GaAlAsSb [R3m], neutral As-on-Ga antisite, under +0.8% of biaxial strain in the (0001) plane (on the ordered crystal's own axes), 28-atom cell
functional: PBE0
largest on-site spin moment: 0.000 Bohr magnetons

monoclinic HfO₂ [P2₁/c, no. 14], (010) slab, thickness t = 5.2 Å
functional: SevenNet-l3i5 (machine-learned potential)
surface energy per unit area: 2.18 J/m²

monoclinic Ga1 In1 O3 [Cm, no. 8], neutral gallium-on-indium antisite defect (Ga_In) (6-fold site), 30-site supercell, all Δμ = 0 relative to the elemental phases
functional: DFT-r2SCAN
formation energy E_f: -0.62 eV

hexagonal Mo1 S2 Te2 W1 [P-6m2, no. 187], substitutional chlorine on the sulfur site (Cl_S), sublattice concentration 1/8
functional: rev-vdW-DF2
substitution energy: 0.88 eV

Ge2BiSbTe5 [Cm], (010) surface, 9.3 Å film
functional: DFT-PBE
CBM depth below vacuum: 4.49 eV

tetragonal Ag1 Cl2 Li1 [P4/mmm, no. 123], (110) slab, thickness t = 13.3 Å
functional: HSE06@PBE
theoretical band gap Eg: 2.79 eV

hexagonal O2 Ti1 [P6₂22, no. 180]
functional: SevenNet-0 (machine-learned potential)
mean atomic volume: 20.1 Å^3/atom
expt.: O2 Ti1 (P42/mnm): volume = 10.39 Å³/atom (diffraction)

trigonal Cd2 Mg1 O3 [P-3m1, no. 164], neutral vacant cadmium site (Va_Cd), 24-site supercell, all Δμ = 0 relative to the elemental phases
functional: revTPSS
remark: doubtful: it includes the strain energy of another functional's geometry
formation energy E_f: 4.43 eV

orthorhombic O5 Ta2 [Cmmm, no. 65], (010) slab, thickness t = 13.0 Å
functional: HSE06@PBE
CBM depth below vacuum: 3.98 eV
expt.: O5 Ta2 (phase not stated): electron affinity = 3.2 eV

rhombohedral Ga1 Sb1 Se2 Te1 [R3m, no. 160], free-standing 2D crystal, 1-layer
functional: PBEsol+D3(BJ)
remark: doubtful: the gap is so narrow that the bands may be crossed or inverted
theoretical band gap Eg: 0.08 eV

tetragonal C1 Ge3 Si12 [I-4m2, no. 119]
functional: DFT-PBEsol
crystallographic density Dx: 3.074 g cm⁻³
average nearest-neighbor distance: 2.236 angstrom
length of lattice vector a: 7.569 angstrom
c: 10.69 angstrom
average distance from Ge to its 4 nearest neighbors: 2.372 angstrom
average distance from C to its 4 nearest neighbors: 2.063 angstrom

rhombohedral As1 F6 Na1 [R-3, no. 148]
functional: HSE06@PBE
theoretical max. energy gap near EF: 7.586 eV
theoretical HOMO-LUMO gap: 7.586 eV

AgGaSbCl [R3m], (11-20) surface, 6.5 Å film
functional: DFT (LDA)
surface energy per unit area: 0.38 J/m²

lonsdaleite (C) [P63/mmc], (10-11) surface, 4.8 Å film, hydrogen-capped
functional: PBEsol+D3
remark: doubtful: it includes the strain energy of another functional's geometry
surface energy γ relative to the bulk crystal and gas-phase H₂: -0.882 J/m²

monoclinic Ga1 Nb1 O4 [C2/m, no. 12], (001) slab, thickness t = 18.9 Å
functional: DFT-PBEsol
CBM depth below vacuum: 3.60 eV

dreyerite (BiVO₄), (110) slab, thickness t = 5.2 Å
functional: DFT-PBE
average nearest-neighbor distance: 1.809 angstrom
film thickness (nucleus to nucleus): 4.540 angstrom
shortest interatomic distance: 1.657 angstrom